DFT results

LDA gives ordered ZnS0.75Se0.25 (Cm) a volume of 19.8 Å³/atom.

MS-B86bl gives HfZrCS (P-6m2) a formation energy of -1.38 eV/atom.

PBEsol predicts that gallium(III) antimonide (GaSb) (under biaxial strain of +2% in the (001) plane) (remark: without LO-TO splitting) has a highest zone-center phonon of 214 cm-1. Measurements on unstrained GaSb (zinc blende, F-43m) find a highest zone-centre phonon of 225.6 cm⁻¹ (Raman scattering).

PBEsol predicts that the strontium yttrium silver selenide SrYAgSe3 (Cmcm) has a transverse speed of sound in a polycrystal of 1.679 km/s and an elastic Debye temperature of 193.2 K.

mBEEF gives intermetallic TiMoRu3Ni3 (P4mm) a formation energy of -0.21 eV/atom.

PET-OMAD-S (machine-learned potential) gives Cs2SCl6 (Fm-3m) a shear modulus (Hill average) of 10.72 GPa, a Young's modulus (Hill average) of 24.92 GPa, an elastic constant C11 of 23.99 GPa, an elastic constant C12 of 6.43 GPa, an elastic constant C44 of 12.26 GPa and a Poisson's ratio (Hill average) of 0.162.

PET-OMAD-S (machine-learned potential) predicts that the scandium tin telluride Sc3SnTe2 (Immm) has a bulk modulus of 68 GPa.

rVV10 gives YZnSbS (R-3m) a formation energy of -1.09 eV/atom.

HSE06 gives CsRbLi4AsP (Pmm2) a volume of 25.1 Å³/atom.

rSCAN predicts that the niobium vanadium cobalt antimonide NbVCo2Sb2 (P-4m2) (remark: doubtful: it includes the strain energy of another functional's geometry) has a formation energy of -0.26 eV/atom.

PBEsol gives glaserite-type Cs3NaMo2O8 an electron effective mass of 3.55 m_e.

rMS-RPBEl predicts that the hafnium tin oxide HfSn3O8 (P-4m2) (uniaxial [001] strain of -1.5%, laterally clamped) has an energy relative to the unstrained cell of 2.673 meV/atom and a uniaxial stress, positive in tension of -3.177 GPa.

PBEsol+U+SOC predicts that ordered La5Mg0.5Cd0.5 (I4/mmm) has a calculated band gap of 0.00 eV.

PBEsol gives intermetallic La2PtGa (Amm2) a volume of 25.3 Å³/atom.

r2SCAN gives SnGe4Se4Te (R3m) (remark: doubtful: it includes the strain energy of another functional's geometry) a formation energy of -0.17 eV/atom.

HSE06 predicts that CaFe2SiP (I4mm) has a volume of 14.5 Å³/atom.

PET-OMat-S+D3(BJ) (machine-learned potential) gives bismuthinite (bismuth sulphide) (-2.4% uniaxial strain parallel to [001]) a volume of 23.9 Å³/atom. Measurements on unstrained Bi2S3 (Pnma) find a volume of 25.35 Å³/atom (diffraction).

HSE06 gives α-quartz GeO2 (P3121) a calculated band gap of 5.48 eV. In experiments on GeO2 (P3121), the band gap is 6.6 eV (hexagonal, quartz type).

r2SCAN predicts that the scandium gallium nitride ScGa2N3 (Imm2) has an electron effective mass of 0.30 m_e.

r²SCAN+rVV10 predicts that 2H-vanadium(IV) telluride (P63/mmc) has a density of states within about 0.2 eV of the Fermi level of 0.294 states/eV per atom, a spin polarisation near the Fermi level of 72.47 % and a largest spin moment on one atom of 1.321 μB.

r2SCAN predicts that Cs2WO2S2 (C2/c) has a volume of 29.3 Å³/atom.

MVS gives Cd2Hg2SeTe3 (P3m1) an electron effective mass of 0.13 m_e.

r2SCAN gives intermetallic MgAu3In2 (P-3m1) a density of states within about 0.2 eV of the Fermi level of 0.287 states/eV per atom, a Drude plasma energy (mean over directions) of 7.975 eV, a Drude plasma energy (in the basal plane) of 7.860 eV, a Drude plasma energy (along c) of 8.199 eV, a resistivity times mean free path, ρλ (mean over directions) of 10.02 10⁻¹⁶ Ω m² and a resistivity times mean free path, ρλ (in the basal plane) of 10.46 10⁻¹⁶ Ω m².

GFN1-xTB (tight binding) gives the rhenium molybdenum selenide ReMo3Se8 (P-6m2) (remark: doubtful: it relaxed to a cell whose proportions differ from the given one's by over 8%) a calculated band gap of 0.00 eV.

LDA predicts that WP2 (C2/m) has a density of states within about 0.2 eV of the Fermi level of 0.294 states/eV per atom.

HSE06 predicts that Ga2Al3P4As (Imm2) (at 2 GPa) has a longest distance from P to its first shell of neighbours of 2.361 Å and a change in volume of -2.187 %.

r2SCAN predicts that MgZn3S2Se2 (R3m) has a density of 4.188 g/cm³, a mean distance to the nearest neighbour of 2.387 Å, a lattice constant a of 3.957 Å, a lattice constant c of 38.83 Å and a mean distance from the Zn site to its 4 nearest neighbours of 2.411 Å.

PBEsol predicts that rock-salt magnesium selenide (Fm-3m) (under biaxial strain of +4.5% in the (110) plane) (remark: without LO-TO splitting) has a highest zone-center phonon of 172 cm-1.

vdW-DF2 predicts that intermetallic Ba2ZnIn (P4/mmm) has a resistivity times mean free path, ρλ (in the basal plane) of 44.89 10⁻¹⁶ Ω m² and a resistivity times mean free path, ρλ (along c) of 15.58 10⁻¹⁶ Ω m².

PET-OMat-S (machine-learned potential) gives cubic Ti3Sb a highest zone-centre vibration of the computed cell of 286.2 cm⁻¹.

HSE06 predicts that intermetallic Zr2Al (I4/mcm) (+1.5% uniaxial strain parallel to [100]) has a density of states within about 0.2 eV of the Fermi level of 0.843 states/eV per atom, an energy relative to the unstrained cell of 1.163 meV/atom and a uniaxial stress, positive in tension of 1.252 GPa.

rSCAN predicts that InAl2CNO (R-3m) (remark: doubtful: it includes the strain energy of another functional's geometry) has a formation energy of -1.11 eV/atom.